With DFT-PBEsol, we obtain for Cs2La2ZnCdSe6 (No. 38) a CBM effective mass of 0.27 m_0.
With HISS, we obtain for In4GaAs2Sb3 (No. 160) (remark: doubtful: the gap is so narrow that the bands may be inverted) a hole conductivity effective mass (directional harmonic mean) of 0.080 m_0.
With DFT-r2SCAN, we obtain for Au4AgSn3 (No. 25) a formation energy per atom of -0.08 eV atom⁻¹.
With DFT-PBEsol, we obtain for Ga3NPAs (No. 44) (at the lattice parameters of Al3NPAs) (remark: without LO-TO splitting) a top zone-centre optical mode of 460 1/cm.
Calculations on YAu2Al (No. 225) (at the lattice parameters of ZrAu2Al) with DFT-r2SCAN yield a mean nearest-neighbour distance of 2.862 Å and an avg. NN distance at the Y site (8 neighbors) of 2.862 Å.
Calculations on Nb5MoSn2 (No. 115) with PET-OMAD-S (machine-learned potential) yield an elastic stiffness constant C44 of 51.24 GPa, a polycrystalline Poisson's ratio ν (Hill average) of 0.333, a longitudinal wave velocity of the polycrystalline aggregate of 5.149 km/s, an aggregate shear-wave velocity VS of 2.576 km/s and a Debye temperature from elastic constants of 329.4 K.
Experimentally, unstrained Bi2Ti4O11 (C2/m) has a volume of 12.24 Å³/atom (diffraction). Calculations on Bi2Ti4O11 (No. 12) ((001) plane strained biaxially by -2%) with DFT-PBEsol yield a V/N of 11.9 Å³/atom.
Calculations on Rh5Cu (No. 123) with DFT-r2SCAN yield a lowest optical phonon frequency at Γ (imaginary shown as negative) of 90.80 1/cm.
With DFT-HSE06, we obtain for Ta3MoAs4 (No. 5) a V/N of 16.8 Å³/atom.
Calculations on Ba4N2ClI (No. 166) with PET-OMat-S (machine-learned potential) yield a formation energy per atom of -1.25 eV atom⁻¹.
With GAM, we obtain for MoPtNi2 (No. 139) a density of electronic states g(E) within roughly 0.2 eV on either side of the Fermi level of 0.872 states/eV per atom, a mean magnitude of the group velocity on the Fermi surface of 3.119 10⁵ m/s and an E − E(I-4m2) of 43.49 meV atom⁻¹.
Calculations on schiavinatoite (BNbO4) with DFT-r2SCAN (remark: without LO-TO splitting) yield a top zone-centre optical mode of 986 1/cm.
With r²SCAN+D3(BJ), we obtain for ordered In0.75Ga0.25S (No. 160) a density of 4.480 g/cm^3, a mean nearest-neighbour distance of 2.476 Å, an a-axis lattice constant of 3.793 Å, a c-axis lattice parameter of 48.41 Å and an avg. NN distance at the S site (3 neighbors) of 2.476 Å.
With PET-OMat-S (machine-learned potential), we obtain for CoPtBr6 (No. 148) an elastic stiffness constant C44 of 15.25 GPa, a polycrystalline Poisson's ratio ν (Hill average) of 0.294, a longitudinal wave velocity of the polycrystalline aggregate of 2.786 km/s, an aggregate shear-wave velocity VS of 1.505 km/s and a Debye temperature from elastic constants of 168.9 K.
Calculations on TiTa3 (No. 63) with DFT-PBEsol (remark: doubtful) yield an electrical resistivity at 300 K of 47.4 uOhm cm.
Calculations on Mg3Hg2O5 (C2/m) with DFT-PBEsol yield a V/N of 11.4 Å³/atom.